Computed values

When CdIn2Se4 (P-42m) (-3.6% uniaxial strain along [100]) is calculated with PBE+D3(BJ), the elastic strain energy is 2.672 meV per atom and the uniaxial stress σ (positive in tension) is -0.736 GPa.
We ran PET-OMat-S (machine-learned potential) on trigonal AlInScN3 (P3m1) (biaxial ε_∥ = -1%, (0001) plane) and found that its elastic strain energy is 3.321 meV per atom and its avg. in-plane stress (+ = tension) is -4.829 GPa.
When orthorhombic Sn2CuAu (Imm2) (biaxial ε_∥ = -1.5%, (100) plane) is calculated with PET-MAD-S 1.6 (machine-learned potential), the V/N is 20.6 A^3/atom.
When tetragonal BaN2 (barium pernitride) (I4/mmm) is calculated with PET-OMAD-S (machine-learned potential), the formation energy from the elements is -0.65 eV atom⁻¹. In the lab, BaN2 (C2/c) shows a formation enthalpy of -41 kcal/mol (298 K).
We ran SevenNet-0 (machine-learned potential) on trigonal Zn5CuO6 (P3m1) and found that its bulk modulus B_0 is 131 GPa.
When cubic PdCuAgGe (F-43m) is calculated with DFT (PBEsol), the V/N is 14.5 A^3/atom.
When GaAl2BN4 (P3m1) is calculated with PBE0@PBE, the calculated electronic band gap is 5.50 eV.
We ran r2SCAN+D3(BJ) on Hf2CTe2 (I4/mmm) (remark: doubtful) and found that its unit-cell edge length c is 13.19 Å.
We ran DFT (PBE) on tetragonal PbGeSSe (P4/mmm) and found that its formation energy from the elements is -0.28 eV atom⁻¹.
When rhombohedral NiKP3O9 (R3) (biaxial ε_∥ = -0.75%, (11-20) plane) is calculated with DFT (PBE), the highest spin moment of any atom is 1.652 μ_B, the elastic strain energy is 0.681 meV per atom and the avg. in-plane stress (+ = tension) is -0.641 GPa.
When tetragonal Pd2BaPAs (P4mm) is calculated with SCAN, the formation energy from the elements is -0.88 eV atom⁻¹.
When TaMoN2 (P3m1) is calculated with DFT (PBE), the V/N is 12.6 A^3/atom.
When monoclinic CrNaTeS4 (P2/m) (-1.5% uniaxial strain parallel to [010]) is calculated with DFT (PBE), the lattice constant a is 6.437 Å, the b-axis lattice constant is 3.639 Å, the unit-cell edge length c is 7.289 Å, the crystallographic density D_x is 3.312 g/cm3, the mean nearest-neighbour (NN) spacing is 2.528 Å and the shortest bond length from S to its first coordination sphere is 2.438 Å.
When monoclinic SnPbSTe (Cm) is calculated with MACE-MPA-0 (machine-learned potential), the shear modulus (VRH average) is 13.44 GPa, the modulus of elasticity (Hill average) is 35.18 GPa, the ω_max(Γ) of the simulation cell is 166.7 1/cm and the relative energy E_rel (reference: R3m ordering) is 1.351 meV per atom.
When orthorhombic TaWSi4 (Cmme) is calculated with DFT (PBE), the formation energy from the elements is -0.38 eV atom⁻¹.
We ran DFT (PBE) on wurtzite cadmium telluride (P63mc) and found that its V/N is 35.8 A^3/atom. Measurements on CdTe (F-43m) find a volume of 34.01 Å³/atom (diffraction).
When cubic Ru4Sc8Gd3 (Fm-3m) is calculated with PBE+U, the V/N is 21.6 A^3/atom.
We ran r2SCAN+rVV10 on YSc2AlN4 (Cm) (-0.75% biaxial strain in the (100) plane) and found that its effective mass of electrons is 0.30 m_e.
When monoclinic Zn3Sn2SeTe4 (Cm) is calculated with PET-MAD-S 1.6 (machine-learned potential), the V/N is 32.3 A^3/atom.
When orthorhombic WVN2 (Amm2) (-1.5% uniaxial strain parallel to [001]) is calculated with DFT (PBEsol), the density of states N(E) averaged over approximately E_F ± 0.2 eV is 0.469 states/eV per atom, the elastic strain energy is 4.391 meV per atom and the uniaxial stress σ (positive in tension) is -9.838 GPa.
We ran DFT (PBEsol) on tetragonal RbN2 (I4/mmm) (biaxial ε_∥ = -0.75%, (100) plane) and found that its V/N is 20.8 A^3/atom.
When cubic Fe3Sb (Pm-3m) is calculated with SevenNet-l3i5 (machine-learned potential), the formation energy from the elements is 0.09 eV atom⁻¹.
We ran DFT (PBE) on monoclinic Al3In2Sc3N8 (Cm) ((010) biaxial strain, ε_∥ = +2.25%, ε_⊥ = 0) (remark: doubtful) and found that its effective mass of electrons is 1.45 m_e.
We ran PBE+D3(BJ) on Se2S (C2) (remark: doubtful) and found that its average ε_∞ is 13.10 and its n_∞ (orientational average) is 3.619.
We ran DFT-LDA on orthorhombic SnO (stannous oxide) (Pmn21) ((010) biaxial strain, ε_∥ = +2.4%, ε_⊥ = 0) and found that its lowest ω_opt(Γ) (< 0 if imaginary) is 99.52 1/cm.
When hexagonal TlMgGe (P63mc) is calculated with PET-MAD-S 1.6 (machine-learned potential) (remark: without LO-TO splitting), the maximum zone-center phonon frequency (no LO-TO splitting) is 253 1/cm.
We ran SevenNet-0 (machine-learned potential) on tetragonal Au6CoSi (P4/mmm) (remark: doubtful: it relaxed to a cell whose proportions differ from the given one's by over 8%) and found that its V/N is 17.3 A^3/atom.
We ran optB88-vdW on SnZr2WSe8 (P3m1) and found that its V/N is 25.1 A^3/atom.
When trigonal Bi2Mg2Ca (P-3m1) (biaxial ε_∥ = +0.5%, (0001) plane) is calculated with PBE+D3(BJ), the V/N is 29.7 A^3/atom. Measurements on unstrained Bi2Mg2Ca (P-3m1) find a volume of 29.76 Å³/atom (diffraction).
When monoclinic Cs3BrI2 (C2/m) (at a pressure of 6 GPa) is calculated with PBE+D3(BJ) (remark: doubtful), the hole conductivity effective mass (directional harmonic mean) is 0.793 m_e.
When monoclinic SnSi3CGe3 (Pm) (biaxial ε_∥ = +1%, (001) plane) is calculated with PET-OMat-S (machine-learned potential), the V/N is 20.5 A^3/atom.
We ran PET-OMAD-S (machine-learned potential) on LaCu (Pm-3m) (on the lattice of LaAg) and found that its bulk modulus B_0 is 35 GPa.